[DFT-PBE] Sc2RuFe3 (P6_3/mmc): V/N = 15 Å³/atom
[DFT-PBEsol] ordered In0.75Ga0.25N (P3m1): V/N = 14 Å³/atom
[PET-OMat-S (machine-learned potential)] NbMo5N6 (C2/m), -1.5% uniaxial strain along [001]: V/N = 10 Å³/atom
[DFT-PBEsol] Ge3SeTe2 (C2/m): V/N = 24 Å³/atom
[LAK] Cd3In (R-3m): V/N = 25 Å³/atom
[SevenNet-0 (machine-learned potential)] Zr3VC4 (Pm-3m): V/N = 12 Å³/atom
[SevenNet-l3i5 (machine-learned potential)] KTlI2 (P-3m1): V/N = 46 Å³/atom
[PET-OMat-S (machine-learned potential)] CeMg (Pm-3m), +2.4% uniaxial strain along [001]: V/N = 28 Å³/atom; vs lab value: unstrained CeMg (Pm-3m): volume 29.61 Å³/atom (diffraction)
[DFT-PBEsol] β-Fe2PO5, at 5 GPa: V/N = 11 Å³/atom; vs lab value: Fe2PO5 (I41/amd) at ambient pressure: volume 11.08 Å³/atom (293 K, diffraction)
[DFT (LDA)] GeBi2Te4 (R-3m), -1% biaxial strain in the (0001) plane: V/N = 30 Å³/atom; vs lab value: unstrained GeBi2Te4 (R-3m): volume 29.61 Å³/atom (diffraction)
[rev-vdW-DF2] WMoO6 (P21/m), +3% biaxial strain in the (001) plane: V/N = 13 Å³/atom
[GFN1-xTB (tight binding)] Si2C3 (R3m) (remark: doubtful: it relaxed to a cell whose proportions differ from the given one's by over 8%): V/N = 10 Å³/atom
[DFT-PBEsol] B2NP (R3m), -0.8% biaxial strain in the (11-20) plane: V/N = 9 Å³/atom
[TPSS] lanthanum vanadium trioxide (Pm-3m) (remark: not the ground state; doubtful): V/N = 12 Å³/atom; vs lab value: volume 11.96 Å³/atom (diffraction)
[MACE-MPA-0 (machine-learned potential)] CsCNTe (Pnma) (remark: doubtful: it relaxed to a cell whose proportions differ from the given one's by over 8%): V/N = 35 Å³/atom
[PET-MAD-S 1.6 (machine-learned potential)] ordered Zr0.5Ti0.5O2 (P-4m2): V/N = 11 Å³/atom
[revPBE] cubic lead(II) zirconate (Pm-3m): V/N = 15 Å³/atom; vs lab value: PbZrO3 (Pbam): volume 14.27 Å³/atom (100 K, diffraction)
[PBE+D3] InGaSeTe (P-6m2), +1.2% uniaxial strain along [11-20]: V/N = 31 Å³/atom
[DFT-PBEsol] CuZr (Cm): V/N = 17 Å³/atom
[SevenNet-l3i5 (machine-learned potential)] rock-salt CdS (Fm-3m): V/N = 21 Å³/atom; vs lab value: CdS (F-43m): volume 24.81 Å³/atom (diffraction)
[PET-MAD-S 1.6+D3(BJ) (machine-learned potential)] diindium trioxide (C2/m), -1% uniaxial strain along [001]: V/N = 13 Å³/atom; vs lab value: unstrained In2O3 (R-3c): volume 12.61 Å³/atom (diffraction)
[SevenNet-0 (machine-learned potential)] ordered Mg0.375Zn0.625O (P3m1), +3% uniaxial strain along [1-100]: V/N = 12 Å³/atom
[DFT-r2SCAN] rock-salt NaCl (Fm-3m): V/N = 22 Å³/atom; vs lab value: volume 22.19 Å³/atom (diffraction)
[DFT (LDA)] AuAgSn2 (Imm2): V/N = 22 Å³/atom
[MACE-MPA-0 (machine-learned potential)] Sn2TiTaO6 (P4/mmm): V/N = 13 Å³/atom
[DFT-PBEsol] cubic perovskite rubidium trifluorozincate, -1% biaxial strain in the (110) plane: V/N = 14 Å³/atom; vs lab value: unstrained RbZnF3 (P63/mmc): volume 14.50 Å³/atom (diffraction)
[DFT (LDA)] CdHg2Te3 (Imm2), +1.2% biaxial strain in the (001) plane: V/N = 34 Å³/atom
[DFT-r2SCAN] ordered Pt2Ge0.5Sn0.5 (P-6m2): V/N = 16 Å³/atom
[DFT (LDA)] CoNi3 (R-3m), +3% biaxial strain in the (0001) plane: V/N = 10 Å³/atom
[PET-MAD-S 1.6 (machine-learned potential)] YLuO3 (P3m1), +1% biaxial strain in the (11-20) plane: V/N = 13 Å³/atom
[GFN1-xTB (tight binding)] CoNi3GeSi3 (Pm) (remark: doubtful: it relaxed to a cell whose proportions differ from the given one's by over 8%): V/N = 13 Å³/atom
[MACE-MPA-0 (machine-learned potential)] Mn2NF (R-3m) (remark: not the ground state): V/N = 15 Å³/atom